{"compound": "Ge1 O8 Zr3", "space_group": "I-42m", "system": "neutral vacancy on the O sublattice (VO) (3-fold site), 24 atoms per supercell, pure elements as reference", "method": "MACE-MPA-0+D3(BJ) (machine-learned potential)", "formation enthalpy [eV]": 5.02}
{"compound": "Li2AgGe", "space_group": "R-3m", "system": "(0001) surface, 14.4 Å film", "method": "rev-vdW-DF2", "calculated energy gap [eV]": 0.00}
{"compound": "alpha-cristobalite SiO2", "space_group": "P41212", "method": "GGA-PBEsol", "V/N [Å3/atom]": 14.8, "lab value": "volume 14.36 Å³/atom (301 K, diffraction)"}
{"compound": "Ga1 In3 N4", "space_group": "P-43m", "method": "SevenNet-l3i5 (machine-learned potential)", "V/N [Å3/atom]": 14.9}
{"compound": "Cd1 H2 (1 1 1) surface", "space_group": "Fm-3m", "system": "thickness t = 17.5 Å", "method": "r²SCAN+D3(BJ)-ATM", "remark": "doubtful: the cells may differ in a second way, such as a distortion that only some of them made, so their differences needn't come from the stated change", "workfunction [eV]": 4.02}
{"compound": "face-centered cubic Pd (1 1 0) surface", "system": "thickness t = 4.1 Å", "method": "LDA", "workfunction [eV]": 5.08, "lab value": "work function 5.2 eV ((110) face)"}
{"compound": "InAlB2Sb4", "space_group": "Cm", "method": "PET-OMat-S (machine-learned potential)", "enthalpy of formation [eV per atom]": 0.37}
{"compound": "Pb7 S6 Se1", "space_group": "C2/m", "method": "GGA-PBE", "bulk elastic modulus [GPa]": 52}
{"compound": "InGa2N3", "space_group": "Imm2", "method": "GGA-PBE", "V/N [Å3/atom]": 13.1}
{"compound": "HfZr3O8", "space_group": "P-42m", "method": "GGA-PBE", "V/N [Å3/atom]": 11.5}
{"compound": "SnSi7Ge8", "space_group": "P1", "system": "neutral Si vacancy (site 6 of 7), 32-atom cell, from the pure elements", "method": "GGA-PBE", "remark": "doubtful", "formation enthalpy [eV]": 2.11}
{"compound": "Al1 Cr1 Fe2 (1 1 0) surface", "space_group": "Fm-3m", "system": "thickness t = 7.9 Å", "method": "GGA-PBEsol", "remark": "doubtful", "surface formation energy [J/m²]": 2.67}